Computed values

1. PdNiFe2 [I4/mmm]: DFT-HSE06 theoretical band gap Eg 0.00 eV
2. Na4Si23 [Pm-3n]: DFT-HSE06 theoretical band gap Eg 0.00 eV; vs experiment: band gap 0 eV (type-I clathrate, metallic, no gap)
3. K2TeBr2Cl4 [I4/m]: DFT-HSE06 theoretical band gap Eg 2.96 eV
4. Ba6PN2I3 [C2/m]: r2SCAN+rVV10 theoretical band gap Eg 1.40 eV
5. Al2TlNaCl8 [R-3]: r2SCAN+rVV10 theoretical band gap Eg 5.80 eV
6. Sn2KI6 [C2/m]: r2SCAN+rVV10 theoretical band gap Eg 0.00 eV
7. InAuCa [P6_3/mmc]: DFT-r2SCAN theoretical band gap Eg 0.00 eV
8. Sn2FeBaF8 [P-1]: DFT-HSE06 theoretical band gap Eg 3.41 eV
9. NpNa2KO5 [Immm]: DFT-HSE06 theoretical band gap Eg 3.18 eV
10. GaPtFe2 [F-43m]: DFT-r2SCAN theoretical band gap Eg 0.00 eV
11. Rh4FeCr3 [I4/mmm]: DFT-r2SCAN theoretical band gap Eg 0.00 eV
12. GaTlLi2O4 [I-42m]: DFT-HSE06 theoretical band gap Eg 2.59 eV